DFT-PBEsol predicts that monoclinic SnGe2SiO8 [#10] (+1% biaxial strain in the (001) plane, other dimensions held) has an energy relative to the unstrained structure of 2.876 meV/atom and a direction-averaged in-plane stress σ_ip (positive for tension) of 5.253 GPa. PET-MAD-S 1.6 (machine-learned potential) gives trigonal TaMoSe4 [#164] (remark: doubtful: it includes the strain energy of another functional's geometry) a ΔE_f of -0.81 eV atom⁻¹. DFT-PBEsol predicts that orthorhombic Ni3Cd3AlAs [#25] (at 7.5 GPa) has a density of states within about 0.2 eV of the Fermi energy of 0.350 states/eV per atom. MACE-MPA-0 (machine-learned potential) gives Ge3Si [P63mc] (-1.6% biaxial strain in the (0001) plane) a volume per atom of 22.0 Å³ per atom. DFT (LDA) predicts that Ni (+1.6% uniaxial strain along [001], other dimensions held) has a magnetic moment of 0.62 μB/atom. Measurements on unstrained Ni (Fm-3m) find a saturation moment per atom of 0.6 μB (bulk value). DFT (r2SCAN) gives BaTiGe [P4/nmm] (+1.6% biaxial strain in the (001) plane, other dimensions held) a density of states within about 0.2 eV of the Fermi energy of 1.189 states/eV per atom, an energy relative to the unstrained structure of 3.903 meV/atom and a direction-averaged in-plane stress σ_ip (positive for tension) of 1.286 GPa. BLYP gives C16 Zr2Ni [I4/mcm] a volume per atom of 19.1 Å³ per atom. Measurements on Zr2Ni (I4/mcm) find a volume of 18.32 Å³/atom (diffraction). DFT-PBEsol predicts that monoclinic Pd2CoPtGe4 [#6] has a ΔE_f of -0.46 eV atom⁻¹. DFT-PBEsol gives tetragonal WSi2 (-1% biaxial strain in the (100) plane) (remark: without LO-TO splitting) an ω_max(Γ) of 467 1/cm. When WSi2 (I4/mmm) is measured, the highest zone-centre phonon is 450 cm⁻¹ (film, Raman scattering). DFT (LDA) gives trigonal InGa3Se2S2 [#156] (+2% biaxial strain in the (0001) plane) a conduction-band effective mass of 0.09 m_0. DFT-PBEsol gives rock-salt LaAs [Fm-3m] (+1% uniaxial strain along [111]) (remark: doubtful) a density of states within about 0.2 eV of the Fermi energy of 0.115 states/eV per atom. DFT-PBE gives trigonal MgGeN2 [#156] (-1% biaxial strain in the (0001) plane) a (0001) out-of-plane strain of 0.446 %. GW (G₀W₀@PBE) gives anatase-type SnO2 (on the lattice of ZrO2) a theoretical band gap of 2.66 eV. In the lab, unstrained SnO2 (P42/mnm) shows a band gap of 3.6 eV (bulk). DFT (r2SCAN) gives trigonal ordered Si0.5Ge2.5C [#156] a density of states within about 0.4 eV of the Fermi energy of 0.280 states/eV per atom. PET-OMAD-S (machine-learned potential) predicts that an atomically thin sheet of PbF2 has an in-plane ⟨Y_2D⟩ of 24.69 N/m. WC predicts that orthorhombic ZrGeSi2O8 [#35] has a theoretical E_g (direct) of 2.421 eV. DFT-PBEsol predicts that CdHgS2 [P-4m2] has a volume per atom of 25.2 Å³ per atom. DFT-PBEsol gives a sheet of MoTe2 (+1.2% biaxial strain in its plane) an ionisation energy of 4.99 eV. PET-OMat-S (machine-learned potential) predicts that hexagonal Mo2WN3 [#187] (remark: without LO-TO splitting) has an ω_max(Γ) of 515 1/cm. DFT (r2SCAN) gives orthorhombic Mg2Cd2SSeTe2 [#25] a distance from magnesium to the furthest atom in its first coordination sphere of 2.774 angstrom. PET-OMAD-S (machine-learned potential) gives Al2TaSbO8 [P2] a modulus of rigidity (Hill average) of 104.7 GPa, a Young's modulus (Voigt–Reuss–Hill average) of 268.6 GPa, an isotropic Poisson ratio (VRH) of 0.283, a longitudinal acoustic velocity (polycrystalline average) of 7.204 km/s, a v_t (polycrystal) of 3.962 km/s and a Debye temperature from elastic constants of 609.0 K. PET-MAD-S 1.6 (machine-learned potential) gives hexagonal W9Zr [#187] (remark: without LO-TO splitting) an ω_max(Γ) of 210 1/cm. DFT (LDA) predicts that h-BN [P63/mmc] (+1% uniaxial strain along [11-20]) has a theoretical band gap of 3.36 eV. In the lab, unstrained BN (hexagonal, P63/mmc) shows a band gap of 5.97 eV (single crystal). DFT-PBE gives monoclinic KLiH2O2 [#6] (-1% biaxial strain in the (100) plane) an energy relative to the unstrained structure of 0.519 meV/atom and a direction-averaged in-plane stress σ_ip (positive for tension) of -0.393 GPa. MS2 gives monoclinic ordered Si0.5Ge0.5 [#8] (remark: doubtful: it includes the strain energy of another functional's geometry) a ΔE_f of 0.02 eV atom⁻¹. DFT-PBEsol predicts that an atomically thin sheet of HfZrSe2Te2 (+1.5% biaxial strain in its plane) has an energy relative to the unstrained structure of 3.112 meV/atom and an average in-plane stress σ_2D (+ tensile, − compressive) of 0.923 N/m. PBE+D3(BJ) gives monoclinic GaAl2B3N6 [#8] (+1.5% uniaxial strain along [010], other dimensions held) an energy relative to the unstrained structure of 3.712 meV/atom and a stress along the uniaxial loading direction (positive for tension) of 9.043 GPa. hybrid DFT (HSE06) gives cubic PbHfO3 (started as Pmmm) (remark: doubtful: it includes the strain energy of another functional's geometry) a ΔE (vs. Pm-3m phase) of 0.01 meV/atom. DFT-PBEsol gives rhombohedral ordered Zr0.5Hf0.5S2 [#166] a ΔE_f of -1.36 eV atom⁻¹. HSE06@PBE gives orthorhombic ordered Mg0.75Zn0.25Te [#65] (+3% uniaxial strain along [001]) a theoretical E_g (direct) of 0.719 eV. TPSS gives trigonal Zr4Nb2C3N3 [#164] (P-3m1 order with 17% unlike pairs) a density of states within about 0.4 eV of the Fermi energy of 0.279 states/eV per atom. DFT (LDA) predicts that trigonal Ti2TaWCo8 [#156] has a density of states within about 0.4 eV of the Fermi energy of 1.534 states/eV per atom, a spin polarization P close to the Fermi level of -3.59 % and a highest spin magnetic moment among all atomic sites of 0.397 μB.